KVOBr$_3$Cl (P1) (biaxially strained by -0.75% in the (001) plane) was studied in r²SCAN (remark: doubtful: two programs disagree under PBEsol), where its length of lattice vector a equals 4.233 Å.

Within r²SCAN, Ba$_4$SSe$_3$ (Cmmm) (biaxially strained by -1.2% in the (100) plane) is found to have a length of lattice vector a of 9.407 Å, a cell length b of 13.03 Å, a c of 4.605 Å, a D$_{calc}$ of 4.816 g/cm3, a nearest-neighbor distance averaged over all atoms of 3.247 Å and a smallest first-neighbour distance of barium of 3.220 Å.

Within GGA-PBEsol, LaInOSe2 (Aem2) is found to have a length of lattice vector a of 13.32 Å, a cell length b of 5.774 Å, a c of 5.831 Å, a D$_{calc}$ of 6.335 g/cm3 and a nearest-neighbor distance averaged over all atoms of 2.482 Å.

Ge$_4$RuP$_4$ (P1) was studied in HSE06, where its length of lattice vector a equals 5.066 Å, its cell length b equals 5.765 Å, its c equals 6.326 Å, its D$_{calc}$ equals 5.282 g/cm3, its nearest-neighbor distance averaged over all atoms equals 2.338 Å and its smallest first-neighbour distance of phosphorus equals 2.297 Å.

SrCaSb$_4$ (P$\bar{1}$) (biaxially strained by -0.5% in the (001) plane) was studied in r²SCAN, where its length of lattice vector a equals 6.429 Å, its cell length b equals 6.446 Å, its c equals 9.340 Å, its D$_{calc}$ equals 5.503 g/cm3, its nearest-neighbor distance averaged over all atoms equals 3.042 Å and its smallest first-neighbour distance of calcium equals 3.320 Å.

As measured, AsNS2F6 (C2/m) has a = 9.554, b = 6.597, c = 5.302 Å (single crystal, 293 K, single-crystal X-ray diffraction, on the paper's own axes). As measured, AsNS2F6 (monoclinic, C2/m) at ambient pressure has a density of 2.66 g/cm³ (single crystal, 293 K, X-ray density, X-ray diffraction). Within r²SCAN+D3(BJ), AsNS$_2$F$_6$ (C2/m) (under an applied pressure of 0.5 GPa) is found to have a length of lattice vector a of 9.330 Å, a cell length b of 6.242 Å, a c of 5.164 Å, a D$_{calc}$ of 2.949 g/cm3, a nearest-neighbor distance averaged over all atoms of 1.664 Å and a smallest first-neighbour distance of arsenic of 1.736 Å.

In the lab, InVO4 (phase not stated) shows a density of 4.61 g/cm³ (crystalline phase). wolframite-type indium vanadate (P2/c) was studied in GGA-PBEsol, where its length of lattice vector a equals 4.734 Å, its cell length b equals 5.632 Å, its c equals 4.931 Å, its D$_{calc}$ equals 5.808 g/cm3, its nearest-neighbor distance averaged over all atoms equals 1.834 Å and its interaxial angle β in the conventional cell equals 92.09 degrees.

Within r²SCAN, Sr$_2$Ga$_2$Al$_2$TeS$_7$ (Cm) (uniaxial strain ∥ [100]: -2.4%) is found to have a length of lattice vector a of 10.60 Å, a cell length b of 10.73 Å, a c of 6.063 Å, a D$_{calc}$ of 3.474 g/cm3, a nearest-neighbor distance averaged over all atoms of 2.405 Å and a smallest first-neighbour distance of sulfur of 2.263 Å.

Measurements on unstrained SiTe2 (phase not stated) find a density of 4.39 g/cm³. Within r²SCAN+rVV10, 1T-SiTe2 (P-3m1) (-1.2% biaxial strain in the (0001) plane) is found to have a length of lattice vector a of 3.739 Å, a c of 6.814 Å, a D$_{calc}$ of 5.701 g/cm3, a nearest-neighbor distance averaged over all atoms of 2.699 Å, a smallest first-neighbour distance of silicon of 2.699 Å and a maximum first-shell Si–neighbour separation r$_{max}$ of 2.699 Å.

YZrN2 (P4/mmm) was studied in r²SCAN, where its length of lattice vector a equals 3.343 Å, its c equals 4.720 Å, its D$_{calc}$ equals 6.552 g/cm3 and its nearest-neighbor distance averaged over all atoms equals 2.360 Å.

BaLaAu$_2$Sn$_2$ (P$\bar{3}$m1) was studied in r²SCAN, where its length of lattice vector a equals 4.824 Å, its c equals 8.609 Å, its D$_{calc}$ equals 8.687 g/cm3, its nearest-neighbor distance averaged over all atoms equals 3.023 Å, its smallest first-neighbour distance of barium equals 3.679 Å and its maximum first-shell Ba–neighbour separation r$_{max}$ equals 4.305 Å.

Within r²SCAN, Mg$_2$CdZnO$_4$ (Cm) is found to have a length of lattice vector a of 12.05 Å, a cell length b of 3.341 Å, a c of 5.785 Å, a D$_{calc}$ of 4.691 g/cm3, a nearest-neighbor distance averaged over all atoms of 1.992 Å and an interaxial angle β in the conventional cell of 118.1 degrees.

Within r²SCAN, AuAg$_3$ (I4/mmm) (biaxially strained by -2% in the (001) plane) is found to have a length of lattice vector a of 4.027 Å, a c of 8.456 Å, a D$_{calc}$ of 12.61 g/cm3, a nearest-neighbor distance averaged over all atoms of 2.847 Å, a smallest first-neighbour distance of silver of 2.847 Å and a maximum first-shell Ag–neighbour separation r$_{max}$ of 2.919 Å.

Ga$_5$AlN$_6$ (Cmmm) (biaxially strained by -2% in the (001) plane) was studied in r²SCAN, where its length of lattice vector a equals 4.105 Å, its cell length b equals 12.33 Å, its c equals 4.275 Å, its D$_{calc}$ equals 7.056 g/cm3, its nearest-neighbor distance averaged over all atoms equals 2.041 Å and its smallest first-neighbour distance of aluminum equals 2.012 Å.

As measured, Sc2RuIn (P4/mmm) at ambient pressure has a = 3.303, c = 7.052 Å (293 K, diffraction). Within r²SCAN, Sc$_2$RuIn (P4/mmm) (under an applied pressure of 3 GPa) is found to have a length of lattice vector a of 3.277 Å, a c of 7.003 Å, a D$_{calc}$ of 6.751 g/cm3, a nearest-neighbor distance averaged over all atoms of 2.834 Å, a smallest first-neighbour distance of ruthenium of 2.757 Å and a maximum first-shell Ru–neighbour separation r$_{max}$ of 2.757 Å.

LaPbO2Br (I4mm) was studied in r²SCAN, where its length of lattice vector a equals 4.102 Å, its c equals 13.28 Å, its D$_{calc}$ equals 6.809 g/cm3, its nearest-neighbor distance averaged over all atoms equals 2.564 Å, its smallest first-neighbour distance of lead equals 2.377 Å and its maximum first-shell Pb–neighbour separation r$_{max}$ equals 2.377 Å.

Within r²SCAN, Mg$_2$SSe (R$\bar{3}$m) (biaxially strained by +0.5% in the (0001) plane) is found to have a length of lattice vector a of 3.787 Å, a c of 18.42 Å, a D$_{calc}$ of 3.476 g/cm3, a nearest-neighbor distance averaged over all atoms of 2.655 Å, a smallest first-neighbour distance of magnesium of 2.638 Å and a maximum first-shell Mg–neighbour separation r$_{max}$ of 2.705 Å.

Within HSE06, Mg$_3$VO$_4$ (Cmmm) (remark: not the ground state) is found to have a length of lattice vector a of 5.986 Å, a cell length b of 8.466 Å, a c of 3.003 Å, a D$_{calc}$ of 4.099 g/cm3, a nearest-neighbor distance averaged over all atoms of 2.103 Å and an average distance from Mg to its 6 nearest neighbors of 2.110 Å.

Within r²SCAN, Si5C2Ge2Sn (R3m) is found to have a length of lattice vector a of 3.631 Å, a c of 46.09 Å, a D$_{calc}$ of 4.055 g/cm3 and a nearest-neighbor distance averaged over all atoms of 2.126 Å.

Within HSE06, CsSnSb (P3m1) is found to have a length of lattice vector a of 4.514 Å, a c of 7.068 Å, a D$_{calc}$ of 4.971 g/cm3, a nearest-neighbor distance averaged over all atoms of 3.226 Å and an average distance from Sn to its 3 nearest neighbors of 2.937 Å.

In the lab, Be2PN3 (Cmc21) shows a = 8.461, b = 4.878, c = 4.569 Å (powder X-ray diffraction, on the paper's own axes). Be$_2$PN$_3$ (Cmc2$_1$) (under an applied pressure of 5 GPa) was studied in r²SCAN, where its length of lattice vector a equals 8.368 Å, its cell length b equals 4.838 Å, its c equals 4.535 Å, its D$_{calc}$ equals 3.293 g/cm3, its nearest-neighbor distance averaged over all atoms equals 1.651 Å and its smallest first-neighbour distance of phosphorus equals 1.601 Å.

Within r²SCAN, W$_3$Ag (Immm) is found to have a length of lattice vector a of 3.301 Å, a cell length b of 4.460 Å, a c of 8.788 Å, a D$_{calc}$ of 16.93 g/cm3 and a nearest-neighbor distance averaged over all atoms of 2.684 Å.

When Cu2GeS3 (Cc) is measured, a = 5.3 Å (on the paper's own axes). When unstrained Cu2GeS3 (Cc) is measured, the density is 4.36 g/cm³. Within r²SCAN, monoclinic copper germanium sulfide (biaxially strained by -1.5% in the (001) plane) is found to have a length of lattice vector a of 6.326 Å, a cell length b of 11.04 Å, a c of 6.494 Å, a D$_{calc}$ of 4.571 g/cm3, a nearest-neighbor distance averaged over all atoms of 2.233 Å and a smallest first-neighbour distance of germanium of 2.199 Å.

Experimentally, Mn2CoIn (F-43m) has a = 6.142 Å (polycrystal, powder XRD). Within r²SCAN, Mn$_2$CoIn (F$\bar{4}$3m) (remark: not the ground state) is found to have a length of lattice vector a of 6.170 Å, a D$_{calc}$ of 8.019 g/cm3, a nearest-neighbor distance averaged over all atoms of 2.672 Å, a smallest first-neighbour distance of indium of 2.672 Å and a maximum first-shell In–neighbour separation r$_{max}$ of 2.672 Å.

CaMg$_3$Se$_4$ (Cm) (under an applied pressure of 3 GPa) was studied in r²SCAN, where its length of lattice vector a equals 13.71 Å, its cell length b equals 4.456 Å, its c equals 8.070 Å, its D$_{calc}$ equals 3.576 g/cm3, its nearest-neighbor distance averaged over all atoms equals 2.600 Å and its smallest first-neighbour distance of magnesium equals 2.507 Å.

When unstrained Mg3Sb2 (hexagonal, P-3m1) is measured, the density is 3.99 g/cm³ (298 K). When unstrained Mg3Sb2 (α, P-3m1) is measured, a = 4.568, c = 7.229 Å. trigonal magnesium antimonide (uniaxial strain ∥ [0001]: +1.5%) was studied in r²SCAN, where its length of lattice vector a equals 4.556 Å, its c equals 7.353 Å, its D$_{calc}$ equals 3.976 g/cm3, its nearest-neighbor distance averaged over all atoms equals 2.881 Å, its smallest first-neighbour distance of antimony equals 2.821 Å and its maximum first-shell Sb–neighbour separation r$_{max}$ equals 3.124 Å.

Within r²SCAN, Cd$_2$ZnSeTe$_2$ (Cm) is found to have a length of lattice vector a of 14.63 Å, a cell length b of 4.426 Å, a c of 6.282 Å, a D$_{calc}$ of 5.627 g/cm3, a nearest-neighbor distance averaged over all atoms of 2.595 Å and an interaxial angle β in the conventional cell of 115.0 degrees.

MgGeSb$_2$O$_8$ (C2/m) was studied in HSE06, where its length of lattice vector a equals 8.612 Å, its cell length b equals 5.529 Å, its c equals 6.350 Å, its D$_{calc}$ equals 5.149 g/cm3, its nearest-neighbor distance averaged over all atoms equals 1.869 Å and its interaxial angle β in the conventional cell equals 92.42 degrees.

LaCu$_2$GeSi (I4mm) was studied in r²SCAN, where its length of lattice vector a equals 4.180 Å, its c equals 10.04 Å, its D$_{calc}$ equals 6.942 g/cm3 and its nearest-neighbor distance averaged over all atoms equals 2.580 Å.

Within r²SCAN, CaAl$_2$B$_2$O$_7$ (R32) (under an applied pressure of 8 GPa) is found to have a length of lattice vector a of 4.707 Å, a c of 23.01 Å, a D$_{calc}$ of 2.568 g/cm3, a nearest-neighbor distance averaged over all atoms of 1.511 Å, a smallest first-neighbour distance of calcium of 2.303 Å and a maximum first-shell Ca–neighbour separation r$_{max}$ of 2.303 Å.

Zr2CoSi2 (C2/m) (-0.8% uniaxial strain along [010]) was studied in r²SCAN, where its length of lattice vector a equals 9.949 Å, its cell length b equals 3.839 Å, its c equals 9.457 Å, its D$_{calc}$ equals 6.235 g/cm3, its nearest-neighbor distance averaged over all atoms equals 2.461 Å and its smallest first-neighbour distance of cobalt equals 2.249 Å.

IrPd$_3$ (Pm$\bar{3}$m) was studied in r²SCAN, where its length of lattice vector a equals 3.884 Å, its D$_{calc}$ equals 14.50 g/cm3 and its nearest-neighbor distance averaged over all atoms equals 2.746 Å.